According to SCAN, molybdenum diarsenide (Cmc21, No. 36) (under biaxial strain of +1% in the (001) plane) has a density of states within about 0.2 eV of the Fermi energy of 0.172 states/eV per atom. At the DFT (LDA) level, MoRu6 intermetallic (C2/m, No. 12) (under biaxial strain of -2.4% in the (001) plane) shows a density of states within about 0.2 eV of the Fermi energy of 1.028 states/eV per atom. According to DFT-r2SCAN, Ba2SrAl2SnS9 (P-3m1) has an enthalpy of formation of -1.30 eV/atom. According to r2SCAN+D3(BJ), titanium diselenide (P63mc, No. 186) has a cell length a of 3.536 angstrom, a c-axis length of 12.29 angstrom, a ρ_calc of 5.134 g/cm³, a mean NN distance of 2.546 angstrom, a shortest Se nearest-neighbour distance of 2.544 angstrom and a maximum first-shell Se–neighbour separation r_max of 2.550 angstrom. As measured, TiSe2 (hexagonal, P-3m1) has a density of 5.26 g/cm³. At the DFT-r2SCAN level, the yttrium manganese iron germanide YMnFeGe2 (I-4m2, No. 119) (+1.5% biaxial strain parallel to (001), zero out-of-plane strain) shows a density of states within about 0.2 eV of the Fermi energy of 0.547 states/eV per atom, a near-EF spin polarization of -39.59 % and a maximum site-projected spin moment of 3.601 μB. At the r2SCAN0 level, scheelite-type yttrium orthovanadate (P = 6 GPa) shows a calculated Eg^dir of 5.574 eV. In the lab, YVO4 (I41/amd) at ambient pressure shows a band gap of 3.78 eV (optical absorption). At the r2SCAN+D3(BJ) level, TiMo2S4Te2 (P3m1, No. 156) shows an atomic volume of 21.2 Å3/atom. According to HSE06+BSE, Ruddlesden-Popper Sr2SnO4 (I4/mmm) (-3% uniaxial strain along [110], other dimensions held) has a BSE refractive index at 589 nm of 2.011. According to DFT-HSE06, SrGeCl6 (Fm-3m) has a ρ_calc of 2.224 g/cm³, a mean NN distance of 2.368 angstrom, a cell length a of 10.37 angstrom and an average distance from the Cl site to its first coordination shell of 2.293 angstrom. According to DFT-PBEsol, the barium magnesium silicide BaMgSi (P63/mmc, No. 194) has a B0 of 37 GPa. According to DFT (LDA), ZrMo3S2Te6 (P3m1, No. 156) (remark: doubtful: it includes the strain energy of another functional's geometry) has an enthalpy of formation of -0.51 eV/atom. At the DFT-PBEsol level, BaRu2SiP (I4mm, No. 107) (-1% [001] uniaxial strain) shows a density of states within about 0.2 eV of the Fermi energy of 0.394 states/eV per atom, an E_strained − E_unstrained of 0.325 meV atom⁻¹ and an applied uniaxial stress (σ > 0 for tension) of -0.618 GPa. According to DFT-PBEsol, the scandium gallium aluminum nitride Sc2GaAlN4 (I-4, No. 82) has an atomic volume of 12.5 Å3/atom. According to DFT-r2SCAN, TaZnAl2 intermetallic (P4/mmm, No. 123) has an enthalpy of formation of -0.20 eV/atom. At the PET-MAD-S 1.6 (machine-learned potential) level, the mercury cadmium sulfide HgCd3S4 (R3m, No. 160) shows an atomic volume of 25.6 Å3/atom. According to SevenNet-0 (machine-learned potential), the lanthanum iridium gallium silicide La2Ir4GaSi3 (P-4m2, No. 115) has an atomic volume of 18.2 Å3/atom.